Calculated properties

| crystal | symmetry | case | theory | computed smallest direct gap [eV] | observed |
|---|---|---|---|---|---|
| Pb2HfTiO6 | #123 | - | HSE | 2.815 | - |
| InGa3Se3S | #156 | - | PBE+D3(BJ) | 0.790 | - |
| InGa3TeSe3 | #156 | at 3 GPa | HSE06+D3(BJ) | 0.589 | - |
| Sr2HfZrO6 | Fm-3m | - | r²SCANh | 4.949 | - |
| Mo2S2SeTe | #156 | -3% (0001) biaxial strain | rev-vdW-DF2 | 1.097 | - |
| YSc2In2N5 | Immm | +2% biaxial strain in the (100) plane | GGA-PBE | 1.072 | - |
| TlCl | Fm-3m | +1.5% shear strain between [110] and [001] | HSE06@PBE | 3.234 | unstrained TlCl (Pm-3m): smallest direct gap = 3.42 eV |
| Na2Sb2TeSe3 | #6 | -3% biaxial strain in (001), no Poisson relaxation | HSE06@PBE | 1.538 | - |
| lanthanum yttriate | #156 | - | HSE06@PBE | 6.239 | - |
| zirconium oxide | #137 | - | GGA-PBE | 4.169 | ZrO2 (tetragonal, P42/nmc): smallest direct gap = 5.87 eV (film, nanostructure, 5 nm layers in Al2O3 nanolaminate, Al2O3 absorption subtracted, optical transmission and reflection) |
| dibismuth tritelluride | #166 | +1% (0001) biaxial strain | r²SCAN+rVV10 | 0.580 | unstrained Bi2Te3 (R-3m): smallest direct gap = 0.18 eV |
| antifluorite dirubidium sulfide | #225 | at 6 GPa | r²SCAN | 3.373 | - |
| Zn2SSe | #156 | - | HSE | 2.714 | - |
| Ti3GeO8 | #8 | -3% (100) biaxial strain | TPSS | 2.895 | - |
| lanthanum(III) oxide | #191 | +1% (0001) biaxial strain | WC | 1.987 | La2O3 (C-form, Ia-3): optical gap = 5.6 eV (film, onset of strong absorption, UV absorption edge) |
| NaAs | #19 | at 3 GPa | HSE06@PBE | 1.243 | - |
| BaAl2TiO6 | #123 | - | DFT-LDA | 0.842 | - |
| B2 rubidium chloride | - | +2.4% biaxial strain in (110), no Poisson relaxation | RPBE | 4.505 | unstrained RbCl (NaCl type, Fm-3m): band gap = 8.2 eV |
| 6H-carborundum | #186 | shear strain of +5.4% between the [11-20] and [0001] directions | HSE06@PBE | 4.063 | unstrained SiC (3C, F-43m): smallest direct gap = 5.8 eV (X5v-X1c critical point transition, assigned with band calculation, reflectivity) |
| Ga2AlN3 | #156 | at 16 GPa | HSE06@PBE | 4.251 | Ga2AlN3 (alloy, P63mc): band gap = 4.09 eV (film, photoluminescence peak) |
| lithium hexafluoroarsenate(V) | #148 | - | GLLB-SC | 8.745 | - |
| Bi2Sb2SeTe5 | - | sheet | HSE | 1.435 | - |
| Ga5PAs4 | I-4 | -0.75% biaxial strain in the (001) plane | PBE0 | 1.976 | unstrained Ga5PAs4 (alloy, F-43m): band gap = 1.62 eV (300 K) |
| Li2CuBr3 | P-3m1 | - | GW (G₀W₀@PBE) | 3.532 | - |
| MgZnO2 | #160 | - | GW (G₀W₀@PBEsol) | 3.249 | MgZnO2 (alloy, P63mc): band gap = 4.5 eV (film) |
| lutetium disilicate | #12 | +2.4% uniaxial strain parallel to [100] | GGA-PBEsol | 4.492 | unstrained Lu2Si2O7 (C2/m): optical gap = 7.15 eV (10 K, exciton peak in synchrotron VUV luminescence excitation) |
| Sr2ZrSnO6 | #83 | +1% (110) biaxial strain | HSE06@PBE | 5.585 | - |
| TaNbP2O10 | #6 | - | GGA-PBEsol | 2.283 | - |
| hafnium(IV) silicate | #216 | - | GW (G₀W₀@PBE) | 7.036 | - |
| rock salt lead monotelluride | #225 | +1% uniaxial strain parallel to [001] | revPBE | 0.889 | unstrained PbTe (rocksalt, Fm-3m): smallest direct gap = 0.32 eV (300 K, direct) |
| rhombohedral BaTiO3 | R3m | - | LDA (VWN) | 2.889 | BaTiO3 (tetragonal, P4mm): smallest direct gap = 3.05 eV (single crystal, 298 K, from k^2 extrapolation, optical absorption edge) |
| Au2Al2Se3Te | #5 | - | HSE | 1.723 | - |